DFT results

At the SevenNet-l3i5 (machine-learned potential) level, Li2YScTe4 in P-1 shows a shear modulus (VRH average) of 20.35 GPa, an E_Hill of 52.51 GPa, a highest Γ-point phonon frequency of the simulation cell of 238.1 1/cm, a total energy with respect to the P2/m-ordered phase of 29.06 meV per atom, a Poisson's ratio ν_H in the Hill approximation of 0.290 and a longitudinal wave speed c_L in a polycrystal of 3.707 km s⁻¹.

At the WC level, Au₆InSb in I4/mmm (remark: without LO-TO splitting) shows a highest-frequency Γ mode without LO–TO splitting of 158 1/cm.

At the MACE-MPA-0 (machine-learned potential) level, Sc₄PtPd₂Zn in R3̄m shows a compression modulus of 95 GPa.

At the evGW0@PBEsol level, Ag₂BiSbO₄ in C2 (using the K₂BiSbO₄ cell parameters) shows a calculated smallest direct gap of 2.324 eV.

According to PBEsol, ErCuO₃ in R3̄c (remark: not the ground state) has a calculated E_gap of 0.00 eV.

According to LAK, cubic SrTiO3 in Pm-3m has an electron effective mass of 0.65 m₀. In experiments on SrTiO3 (Pm-3m), the electron mass is 1.5 mₑ (a cyclotron mass, at a low temperature, by quantum oscillations, on electron-doped single crystals).

At the EAM (force field) level, Pd in Fm3̄m shows a V/N of 14.7 Å³ per atom. When Pd (Fm-3m) is measured, the volume is 14.71 Å³/atom (diffraction).

According to r2SCAN, BaRuO₄ in I4₁/a (remark: not the ground state) has a magnetic moment per atom of 0.33 μB/atom.

According to PBEsol, Na₄CuCl₅ in R3m has a calculated E_gap of 1.21 eV.

According to r2SCAN, Hf5TaAg2 in P-4m2 (+1.2% uniaxial strain along [001]) has a mean transverse strain ε_trans of -0.264 %.

At the BEEF-vdW level, Nb₃SnTe₆ in P6₃22 shows a formation energy per atom of -0.37 eV/atom.

At the r2SCAN level, Cu2HgGeSe2Te2 in P1 shows a total energy with respect to the Fmm2-ordered phase of -1.760 meV per atom.

At the LC-ωPBE level, C₉H₅N in P1̄ shows a calculated E_gap of 9.07 eV.

According to PBEsol, CuAlSSe in I212121 (+3% biaxial strain in the (010) plane) (remark: doubtful: it relaxed to a cell whose proportions differ from the given one's by over 8%) has a total energy per atom referenced to zero strain of 9.511 meV per atom and a mean in-plane stress σ_∥ (positive = tensile) of 2.563 GPa.

At the PBEsol level, Fe₃Ni in P6₃/mmc (8 GPa) shows a density of states within about 0.2 eV of the Fermi energy of 1.710 states/eV per atom, a spin polarisation near the Fermi level of 58.48 % and a maximum local spin moment of 0.900 μB.

At the PBEsol+DMFT level, LaNiAs in P6₃/mmc shows a largest long-lived d-shell local moment in the paramagnetic state of 0.042 μB, an instantaneous d-shell moment (maximum over sites) of 0.986 μB and a quasiparticle mass enhancement factor m*/m_b of 1.136.